First-principles data

With HSE06 hybrid DFT, we obtain for LuNbO4 (space group #50) a wavenumber of the lowest-lying optical phonon at the Brillouin zone centre (negative if imaginary) of 75.02 cm⁻¹.

Calculations on Fr2CuAgO4 (space group #38) (uniaxial strain ∥ [100]: +3%, transverse dimensions constant) with r2SCAN meta-GGA yield a wavenumber of the lowest-lying optical phonon at the Brillouin zone centre (negative if imaginary) of 40.20 cm⁻¹.

Calculations on Nb3Pd (space group #223) (fixed V3Pd cell) with PET-OMAD-S (machine-learned potential) yield a wavenumber of the lowest-lying optical phonon at the Brillouin zone centre (negative if imaginary) of 153.2 cm⁻¹.

With r2SCAN meta-GGA, we obtain for Ba2CrTeO6 (space group #225) a wavenumber of the lowest-lying optical phonon at the Brillouin zone centre (negative if imaginary) of 124.6 cm⁻¹.

Calculations on Ba2AuP (space group #166) with DFT (PBEsol) yield a wavenumber of the lowest-lying optical phonon at the Brillouin zone centre (negative if imaginary) of 57.45 cm⁻¹.

Calculations on C2H6Zn (space group #14) with HSE06+D3 yield a wavenumber of the lowest-lying optical phonon at the Brillouin zone centre (negative if imaginary) of 43.47 cm⁻¹.

Calculations on Y3Pt2Zn (space group #123) with MACE-MPA-0 (machine-learned potential) yield a wavenumber of the lowest-lying optical phonon at the Brillouin zone centre (negative if imaginary) of 48.26 cm⁻¹.

With DFT (PBEsol), we obtain for Cu4ZrS4 (space group I-42m) (+0.8% biaxial strain in the (110) plane) a wavenumber of the lowest-lying optical phonon at the Brillouin zone centre (negative if imaginary) of 63.42 cm⁻¹, a one-third of the trace of the high-frequency dielectric tensor of 9.171 and an orientationally averaged refractive index in the long-wavelength limit of 3.028.

With HSE06 hybrid DFT, we obtain for Cu2CdSiS2Te2 (space group C2) (+1% uniaxial strain along [001]) a wavenumber of the lowest-lying optical phonon at the Brillouin zone centre (negative if imaginary) of 53.13 cm⁻¹.

With DFT (PBEsol), we obtain for Lu2BiTe (space group #166) a wavenumber of the lowest-lying optical phonon at the Brillouin zone centre (negative if imaginary) of 84.93 cm⁻¹.

With r2SCAN meta-GGA, we obtain for alpha-SnS (space group #62) a wavenumber of the lowest-lying optical phonon at the Brillouin zone centre (negative if imaginary) of 38.26 cm⁻¹, a mean phonon thermal conductivity κph at a temperature of 300 K of 2.653 W/(m K) and a mean phonon thermal conductivity κph at room temperature, excluding phonon-isotope scattering of 2.724 W/(m K). Experiment gives it a thermal conductivity of 2.42 W/(m K) (single crystal, 300 K, light flash and DSC).

With DFT (PBEsol), we obtain for VRh7 (space group #225) a wavenumber of the lowest-lying optical phonon at the Brillouin zone centre (negative if imaginary) of 101.8 cm⁻¹.

Calculations on Mg2GeO4 (space group #74) (uniaxial strain ∥ [001]: +2%, transverse dimensions constant) with rigid-ion Morse (force field) yield a wavenumber of the lowest-lying optical phonon at the Brillouin zone centre (negative if imaginary) of 144.6 cm⁻¹.

Calculations on InAsS (space group P21/m) (+0.8% uniaxial strain along [100]) with r2SCAN meta-GGA yield a wavenumber of the lowest-lying optical phonon at the Brillouin zone centre (negative if imaginary) of 25.88 cm⁻¹.

With DFT (PBEsol), we obtain for K2Mg3SiP4 (space group #21) a wavenumber of the lowest-lying optical phonon at the Brillouin zone centre (negative if imaginary) of 60.59 cm⁻¹, a one-third of the trace of the high-frequency dielectric tensor of 6.516, a mean phonon thermal conductivity κph at a temperature of 300 K of 1.745 W/(m K), a mean phonon thermal conductivity κph at room temperature, excluding phonon-isotope scattering of 1.768 W/(m K) and an orientationally averaged refractive index in the long-wavelength limit of 2.553.

Calculations on ordered In0.75Al0.25P0.25As0.75 (space group #25) (at a pressure of 4 GPa) with DFT-LDA yield a wavenumber of the lowest-lying optical phonon at the Brillouin zone centre (negative if imaginary) of 37.30 cm⁻¹.

With DFT (PBEsol), we obtain for Y2Sb (space group #129) a wavenumber of the lowest-lying optical phonon at the Brillouin zone centre (negative if imaginary) of 76.99 cm⁻¹, an ab-plane electron-phonon resistivity at room temperature of 32.59 μΩ·cm, a phonon-induced electrical resistivity in the c direction at room temperature of 152.8 μΩ·cm, an EPC constant λ of 0.309 and an electronic MFP λe (T = 300 K) of 4.744 nm.

With r2SCAN meta-GGA, we obtain for MgZnSeS (space group P1) a wavenumber of the lowest-lying optical phonon at the Brillouin zone centre (negative if imaginary) of 61.16 cm⁻¹.

Calculations on Ti3VC2N2 (space group #65) with GFN1-xTB (tight binding) yield a wavenumber of the lowest-lying optical phonon at the Brillouin zone centre (negative if imaginary) of 151.9 cm⁻¹.

With DFT (PBEsol), we obtain for CuInBi (space group #186) (fixed AuInBi cell) a wavenumber of the lowest-lying optical phonon at the Brillouin zone centre (negative if imaginary) of 25.42 cm⁻¹.

With r2SCAN meta-GGA, we obtain for AuAgCl6 (space group #149) a wavenumber of the lowest-lying optical phonon at the Brillouin zone centre (negative if imaginary) of 46.98 cm⁻¹.

Calculations on ordered Ta0.5Nb0.5W (space group #10) with DFT (PBEsol) yield a wavenumber of the lowest-lying optical phonon at the Brillouin zone centre (negative if imaginary) of 139.4 cm⁻¹, an EPC constant λ of 0.334 and an electronic MFP λe (T = 300 K) of 12.96 nm.

Calculations on PdPt3 (space group #139) (fixed PdCu3 cell) with EAM (force field) yield a wavenumber of the lowest-lying optical phonon at the Brillouin zone centre (negative if imaginary) of 130.6 cm⁻¹.

With rVV10, we obtain for In2GaF5 (space group #107) (under uniaxial strain of -1% in the [110] direction) a wavenumber of the lowest-lying optical phonon at the Brillouin zone centre (negative if imaginary) of 38.09 cm⁻¹.